Calculated properties

ordered Sc0.5Al0.5N (space group P-4m2), at p = 3 GPa | PET-MAD-S 1.6 (machine-learned potential) | average lattice thermal conductivity at 300 K: 93.44 W m-1 K-1 | κ_L perpendicular to c at 300 K: 105.9 W m-1 K-1 | lattice thermal conductivity κ_L along c at 300 K: 68.56 W m-1 K-1 | mean phonon thermal conductivity κ_ph at 300 K, excluding phonon-isotope scattering: 93.51 W m-1 K-1
β-Ga2O3 (space group C2/m), +1% [010] uniaxial strain | PET-MAD-S 1.6 (machine-learned potential) | average lattice thermal conductivity at 300 K: 15.77 W m-1 K-1 | mean phonon thermal conductivity κ_ph at 300 K, excluding phonon-isotope scattering: 15.91 W m-1 K-1; vs observed: unstrained Ga2O3 (β, C2/m): thermal conductivity 21 W/(m K)
ScTaO4 (space group P21/c) | r2SCAN (remark: doubtful: two programs disagree under PBEsol) | average lattice thermal conductivity at 300 K: 9.551 W m-1 K-1 | mean phonon thermal conductivity κ_ph at 300 K, excluding phonon-isotope scattering: 9.554 W m-1 K-1
BaMg2N2 (space group P-3m1), at 6 GPa | PET-OMat-S+D3(BJ) (machine-learned potential) | average lattice thermal conductivity at 300 K: 7.985 W m-1 K-1 | κ_L perpendicular to c at 300 K: 9.447 W m-1 K-1 | lattice thermal conductivity κ_L along c at 300 K: 5.061 W m-1 K-1 | mean phonon thermal conductivity κ_ph at 300 K, excluding phonon-isotope scattering: 8.134 W m-1 K-1
zinc-blende GaAs (space group F-43m) | r2SCAN | average lattice thermal conductivity at 300 K: 43.75 W m-1 K-1 | mean phonon thermal conductivity κ_ph at 300 K, excluding phonon-isotope scattering: 44.90 W m-1 K-1; vs observed: thermal conductivity 0.46 W/(cm K) (300 K)
SnSSe (space group I41md), +0.5% uniaxial strain along [110] | PET-MAD-S 1.6 (machine-learned potential) | average lattice thermal conductivity at 300 K: 4.180 W m-1 K-1 | κ_L perpendicular to c at 300 K: 4.232 W m-1 K-1 | lattice thermal conductivity κ_L along c at 300 K: 4.076 W m-1 K-1 | mean phonon thermal conductivity κ_ph at 300 K, excluding phonon-isotope scattering: 4.231 W m-1 K-1
CaMgTe2 (space group P-4m2) | r2SCAN | average lattice thermal conductivity at 300 K: 4.175 W m-1 K-1 | κ_L perpendicular to c at 300 K: 4.957 W m-1 K-1 | lattice thermal conductivity κ_L along c at 300 K: 2.611 W m-1 K-1 | mean phonon thermal conductivity κ_ph at 300 K, excluding phonon-isotope scattering: 4.268 W m-1 K-1
zinc-blende BSb | PBEsol | average lattice thermal conductivity at 300 K: 362.5 W m-1 K-1 | mean phonon thermal conductivity κ_ph at 300 K, excluding phonon-isotope scattering: 629.4 W m-1 K-1
AlP (space group P42/mnm) | PET-OMat-S (machine-learned potential) | average lattice thermal conductivity at 300 K: 40.12 W m-1 K-1 | κ_L perpendicular to c at 300 K: 34.37 W m-1 K-1 | lattice thermal conductivity κ_L along c at 300 K: 51.60 W m-1 K-1 | mean phonon thermal conductivity κ_ph at 300 K, excluding phonon-isotope scattering: 40.12 W m-1 K-1; vs observed: AlP (F-43m): thermal conductivity 0.9 W/(cm K) (300 K); AlP (zincblende, F-43m): thermal conductivity 90 W/(m K) (298 K)
ordered AlP0.2Sb0.8 (space group I-4), -1.2% equibiaxial strain in (001) | PET-OMAD-S (machine-learned potential) | average lattice thermal conductivity at 300 K: 22.57 W m-1 K-1 | κ_L perpendicular to c at 300 K: 22.89 W m-1 K-1 | lattice thermal conductivity κ_L along c at 300 K: 21.94 W m-1 K-1 | mean phonon thermal conductivity κ_ph at 300 K, excluding phonon-isotope scattering: 22.84 W m-1 K-1
ordered Zr0.5Ti0.5SiO4 (space group Immm) | PET-OMAD-S (machine-learned potential) | average lattice thermal conductivity at 300 K: 9.004 W m-1 K-1 | mean phonon thermal conductivity κ_ph at 300 K, excluding phonon-isotope scattering: 9.067 W m-1 K-1
cubic CdTe | PBEsol | average lattice thermal conductivity at 300 K: 6.566 W m-1 K-1 | mean phonon thermal conductivity κ_ph at 300 K, excluding phonon-isotope scattering: 6.732 W m-1 K-1; vs observed: thermal conductivity 7.5 W/(m K) (300 K)
ordered Mg0.25Zn0.75S (space group Pmm2) | PET-OMat-S (machine-learned potential) | average lattice thermal conductivity at 300 K: 13.99 W m-1 K-1 | mean phonon thermal conductivity κ_ph at 300 K, excluding phonon-isotope scattering: 14.43 W m-1 K-1
Bi2O2Se (space group I4/mmm), -1% uniaxial strain along [100] | PET-OMat-S (machine-learned potential) | average lattice thermal conductivity at 300 K: 1.752 W m-1 K-1 | κ_L perpendicular to c at 300 K: 2.164 W m-1 K-1 | lattice thermal conductivity κ_L along c at 300 K: 0.928 W m-1 K-1 | mean phonon thermal conductivity κ_ph at 300 K, excluding phonon-isotope scattering: 1.758 W m-1 K-1; vs observed: unstrained Bi2O2Se (I4/mmm): thermal conductivity 1 W/(m K) (polycrystal, 295 K, measured total); unstrained Bi2O2Se (I4/mmm): thermal conductivity 1.74 W/(m K) (single crystal, in the basal plane, 300 K, frequency-domain thermoreflectance), thermal conductivity 0.92 W/(m K) (single crystal, along c, 300 K, frequency-domain thermoreflectance)
wolframite InNbO4 | PET-OMat-S+D3(BJ) (machine-learned potential) | average lattice thermal conductivity at 300 K: 8.980 W m-1 K-1 | mean phonon thermal conductivity κ_ph at 300 K, excluding phonon-isotope scattering: 8.987 W m-1 K-1
ordered Mg0.5Hg0.25Zn0.25Se (space group P-4m2) | r2SCAN (remark: doubtful: two programs disagree under PBEsol) | average lattice thermal conductivity at 300 K: 2.102 W m-1 K-1 | κ_L perpendicular to c at 300 K: 2.748 W m-1 K-1 | mean phonon thermal conductivity κ_ph at 300 K, excluding phonon-isotope scattering: 2.173 W m-1 K-1